Simulation summary

[r²SCAN] Mn24Al5 in I-43m: largest local moment = 3.40 μ_B, saturation magnetisation μ_0M_s = 0.00 T, absolute spin polarisation at the Fermi level = 0.00 %
[r2SCAN+rVV10] NaSrSnNbO6 in F-43m: average volume per atom = 13 Å^3/atom
[r2SCAN+rVV10] Ag2ZnSnTe2Se2 in #5: density = 5.90 g/cm³, energy relative to the most stable decomposition products = 67 meV atom⁻¹, E_coh per atom = 3.04 eV atom⁻¹
[r2SCAN+rVV10] Ba2Ca2P2O in #139: E_f = -1.9 eV atom⁻¹
[r2SCAN+rVV10] Li3Ag3Sn in #176: bulk elastic modulus = 54 GPa
[r2SCAN+rVV10] sudburyite (PdSb), (11-20) face (remark: perhaps lowered by a distortion): surface energy per unit area = 1.0 J m⁻²
[the study of doping limits (r2SCAN+rVV10, against HSE06's band edges)] pyrite-type CdSe2 in Pa-3: p-type dopability limit above the valence band edge = -0.46 eV
[r²SCAN] Zn2Mn2Nb2O9 in #165: average volume per atom = 11 Å^3/atom; vs measured: Zn2Mn2Nb2O9 (P3c1): volume 11.46 Å³/atom (diffraction)
[r²SCAN] Y3VCo8 in #160: average volume per atom = 15 Å^3/atom
[r2SCAN+rVV10] GaNbO3 in R-3: layer exfoliation energy = 17.13 meV Å⁻²
[HSE] BeCdGe2P4 in #82: net magnetic moment μ = 0.0 μB per atom
[HSEsol] Rb3CdI5 in #140: computed E_gap = 3.6 eV
[GGA-PBEsol] Sc2HfSe4 in #65: E_f = -1.6 eV atom⁻¹
[r²SCAN] Ho3SbO7 in #63: shear modulus μ = 100 GPa, E = 254 GPa
[r²SCAN] FePd7 in I4/mmm, (112) surface: work function Φ = 4.8 eV
[r2SCAN+rVV10] LiScTeSe(10-11) in #156: surface energy per unit area = 0.5 J m⁻²
[r²SCAN] Ti4CdC3 in #194: density = 5.62 g/cm³, energy relative to the most stable decomposition products = 8 meV atom⁻¹, E_coh per atom = 6.17 eV atom⁻¹, Fermi-level density of states = 0.26 per eV per atom
[r²SCAN] PdBe3 in I4/mmm, (112) surface: surface energy per unit area = 1.9 J m⁻²
[r2SCAN+rVV10] MgCd16Zn16Te24Se8 in #1, non-spin-polarized: average volume per atom = 30 Å^3/atom
[r²SCAN] Sr2Ag3Sn in #26: average energy of a set of vacancies = 1.06 eV
[r²SCAN] HgZnTe2 in P-4m2: Wulff shape elongation = 1, flatness of the equilibrium crystal shape = 1.17, percentage of total facet area from the dominant form in the equilibrium morphology = 53 %, average surface energy of the equilibrium crystal shape = 0.22 J m⁻², energy of formation of a 5 nm nanocrystal = -0.315 eV atom⁻¹, equilibrium crystal shape (ECS) sphericity Ψ = 0.93
[r2SCAN+U] Cu2NiTeO6 in #24: bulk elastic modulus = 166 GPa
[r²SCAN] MgIn2GeN4 in Pmn21, (110) surface: ionization potential (IP) = 5.0 eV
[r2SCAN+U] MgV4O10 in #2: shear modulus μ = 51 GPa, E = 125 GPa